First-principles data

When Hf (hafnium) (Fm-3m) is calculated with DFT (PBEsol), the density of states within about 0.2 eV of the Fermi energy is 1.425 states/eV per atom, the mean Fermi velocity ⟨vF⟩ is 4.768 10⁵ m/s, the VRH shear modulus G is 48.12 GPa, the Young's modulus (Voigt–Reuss–Hill average) is 125.7 GPa, the second-order elastic constant C11 is 146.4 GPa and the second-order elastic constant C12 is 89.26 GPa. In the lab, Hf (hcp, P63/mmc) shows a shear modulus of 56 GPa and a Young's modulus of 138 GPa (294 K). We ran MACE-MPA-0 (machine-learned potential) on Pb2RuSnO6 (Pmm2) and found that its minimum optical phonon frequency ω_min at the Γ point (imaginary modes negative) is -39.67 cm⁻¹. When GaAuSTe (R3m) is calculated with PET-OMAD-S (machine-learned potential), the VRH shear modulus G is 14.02 GPa, the Young's modulus (Voigt–Reuss–Hill average) is 38.72 GPa, the second-order elastic constant C11 is 95.95 GPa, the second-order elastic constant C12 is 65.87 GPa, the second-order elastic constant C13 is 25.98 GPa and the second-order elastic constant C33 is 76.77 GPa. We ran PBE0@PBE on HfZrO4 (Cmmm) (+3% biaxial strain in the (001) plane, other dimensions held) and found that its calculated smallest valence-to-conduction band gap at the same k-point is 6.185 eV. When ordered Sc0.25Al0.75N (P-43m) is calculated with HSE06 hybrid DFT, the calculated bandgap energy is 4.52 eV. When ordered Sc0.5Al0.25In0.25N (Imma) (ordered Imma structure with 62% unlike-atom pairs) is calculated with DFT (PBEsol), the formation energy is -1.22 eV per atom. When ScInN2 (R-3m) (+0.8% uniaxial strain along [0001]) is calculated with DFT (PBEsol), the harmonic mean of the directional hole effective masses is 0.405 m0, the E_strained − E_unstrained is 0.715 meV per atom and the uniaxial stress (tension positive) is 2.537 GPa. We ran PET-MAD-S 1.6 (machine-learned potential) on rhombohedral lithium niobate (R3c) ((0001) plane strained biaxially by +1.5%) (remark: without LO-TO splitting) and found that its highest-frequency Γ mode without LO–TO splitting is 855 cm⁻¹. In the lab, unstrained LiNbO3 (R-3) shows a highest zone-centre phonon of 738 cm⁻¹ (powder, Raman scattering).